Calculated properties

Sr2Mg2PdPtSi4 (C222), +1.5% biaxial strain in the (100) plane by PET-OMat-S (machine-learned potential) => atomic volume 20.2 Å³/atom
tetragonal CuNa2KO2 (#139) by DFT-r2SCAN => atomic volume 16.2 Å³/atom
monoclinic wolframite-type CuWO4 (P2/c), +2% biaxial strain in the (010) plane by DFT-r2SCAN (remark: not the ground state) => lowest optical phonon frequency at Γ (imaginary shown as negative) 83.63 cm-1
tetragonal Pt2TiMg (#123) by DFT-HSE06 => theoretical electronic band gap 0.00 eV
trigonal Ba2SCl2 (#164) by DFT (LDA) => C33 47.59 GPa, C44 24.79 GPa, Poisson's ratio (Voigt–Reuss–Hill average) 0.325
rhombohedral NiCoHfSi3 (#160), -1% biaxial strain in the (0001) plane by DFT-r2SCAN => perpendicular strain ε⊥ along the (0001) normal 0.901 %
monoclinic Sn2GePb5 (#6), +4.5% biaxial strain in the (001) plane by DFT-PBEsol => atomic volume 39.2 Å³/atom
rhombohedral Zn3Hg2S2Te3 (#160), +3% shear strain between [1-100] and [11-20] by optB88-vdW => ΔE vs. the undeformed cell 1.251 meV per atom, shear stress τ 0.494 GPa
monoclinic HfSn2SiO8 (#12) by PET-MAD-S 1.6 (machine-learned potential) => bulk modulus B 224 GPa
orthorhombic Zn2Hg2MgS5 (#44) by DFT-r2SCAN => lowest optical phonon frequency at Γ (imaginary shown as negative) 12.51 cm-1
orthorhombic PtMo2Ta (#40) by DFT-PBEsol => avg. distance from Ta to its 14 NNs 2.921 angstrom
PtTeSe (P2/m) by DFT-r2SCAN => density of electronic states g(E) within roughly 0.4 eV on either side of the Fermi level 0.315 states/eV per atom
orthorhombic CuAuNi2 (#65) by DFT (LDA) (remark: doubtful) => Fermi-surface average of vF 2.362 10⁵ m/s
tetragonal InMgBr2Cl (#123), +1% uniaxial strain along [110] by DFT-PBEsol => lowest optical phonon frequency at Γ (imaginary shown as negative) -29.69 cm-1
monoclinic Si2GeSn (#8) by GFN1-xTB (tight binding) => atomic volume 24.3 Å³/atom
orthorhombic Cd2ZnS3 (#36) by DFT-PBEsol => lowest optical phonon frequency at Γ (imaginary shown as negative) 47.41 cm-1, one-third of the trace of the high-frequency dielectric tensor 6.197, isotropically averaged refractive index n(λ → ∞) 2.489
rhombohedral GaIrMgSr (#160) by DFT-PBEsol (remark: without LO-TO splitting) => top zone-centre optical mode 269 cm-1
rhombohedral FeVF6 (#148) by MACE-MPA-0 (machine-learned potential) => VRH shear modulus G 24.41 GPa, modulus of elasticity (Hill average) 56.46 GPa, C11 61.93 GPa, C12 -8.94 GPa, C13 17.17 GPa, C33 89.68 GPa
tetragonal BiNbTi2 (#123) by MS-B86bl => atomic volume 18.9 Å³/atom
tetragonal BaLi2Se2 (#139) by MACE-MPA-0 (machine-learned potential) => bulk modulus B 40 GPa
hexagonal In2ZnAu (#194) by HSEsol (remark: doubtful: it relaxed to a cell whose proportions differ from the given one's by over 8%) => atomic volume 21.3 Å³/atom
rhombohedral Sn3WHf2 (#166) by DFT-HSE06 => theoretical electronic band gap 0.00 eV
CdHg2ZnTe4 (P-4m2), -2% biaxial strain in the (110) plane by DFT-HSE06 => atomic volume 33.1 Å³/atom
ScCuS2 (R-3m) by HISS => theoretical Eg^dir 3.840 eV [experimental value: ScCuS2 (P3m1): smallest direct gap 2.3 eV (optical absorption)]
Al4N3P (Cm) by r2SCAN+D3(BJ)-ATM => atomic volume 12.5 Å³/atom
rhombohedral LaSrAsS (#160) by r2SCAN+D3(BJ)-ATM (remark: doubtful) => total (electronic + ionic) dielectric constant 19.3
cubic PbV3 (#223), on the lattice of V3Pt by DFT-r2SCAN => theoretical electronic band gap 0.00 eV [experimental value: unstrained PbV3 (A15, Pm-3n): band gap 0 eV (a metal, no gap)]
trigonal CrV3Se8 (#164) by BEEF-vdW => density of electronic states g(E) within roughly 0.4 eV on either side of the Fermi level 0.658 states/eV per atom, spin polarization ratio near the Fermi energy 64.75 %, maximum spin magnetic moment on a single atom 2.623 μB
trigonal AlGaTeS (#156), -2.4% biaxial strain in the (0001) plane, other dimensions held by GAM => theoretical electronic band gap 0.79 eV
monoclinic CdMgB4C4 (#10) by DFT-HSE06 => average electron effective mass 0.52 m_0
hexagonal Nb3Ta2HfN6 (#187) by DFT-r2SCAN => lattice constant a 2.986 angstrom, unit cell dimension c 16.74 angstrom, D_calc 11.60 g/cm3, average nearest-neighbor distance 2.206 angstrom
AlB2-type yttrium diboride (#191) by HSEsol => theoretical electronic band gap 0.00 eV [experimental value: band gap 0 eV (metallic, no gap)]